{"formula": "Hf2 Ni2 P4 Pd2 Ti1", "sg": "Pm, monoclinic", "case": "under an applied pressure of 8 GPa", "xc": "SG4", "DOS within ~0.4 eV of EF [states/eV per atom]": 0.319}
{"formula": "Al1 B1 Ga2 N4", "sg": "P-6m2, hexagonal", "xc": "r2SCAN meta-GGA", "volume per atom [Å^3/atom]": 10.0}
{"formula": "MnAl3", "sg": "P42/mnm", "xc": "MN15-L", "total magnetic moment per atom [Bohr magnetons per atom]": 0.45}
{"formula": "c-TiS2", "case": "biaxially strained by -1% in the (110) plane", "xc": "GFN1-xTB (tight binding)", "volume per atom [Å^3/atom]": 18.5, "observed": "unstrained TiS2 (C2/m): volume = 39.12 Å³/atom (diffraction)"}
{"formula": "hexagonal Mn3Sn", "sg": "P63/mmc", "xc": "SevenNet-0 (machine-learned potential)", "enthalpy of formation [eV atom⁻¹]": 0.16}
{"formula": "Bi1 Cu2 Mg2 Sb1", "sg": "P-4m2, tetragonal", "xc": "SevenNet-0 (machine-learned potential)", "B0 [GPa]": 65}
{"formula": "A15 Nb3Au", "case": "biaxially strained by -2.4% in the (001) plane", "xc": "r2SCAN meta-GGA", "DOS within ~0.2 eV of EF [states/eV per atom]": 1.334, "energy relative to the unstrained structure [meV per atom]": 26.98, "average of the two in-plane principal stresses (tension taken as positive) [GPa]": -10.50}
{"formula": "F1 O4 Se1 Tl3", "sg": "I4/mcm, tetragonal", "case": "+1.2% uniaxial strain parallel to [001]", "xc": "DFT (PBEsol)", "volume per atom [Å^3/atom]": 18.4}